- monoclinic ordered PbS0.75Te0.25 (C2/m, No. 12): HSEsol atomic volume 27.4 Å³ per atom
- trigonal silver aluminum sulfide (P3m1, No. 156): PET-OMAD-S (machine-learned potential) atomic volume 17.9 Å³ per atom; vs measured: volume = 18.14 Å³/atom (diffraction)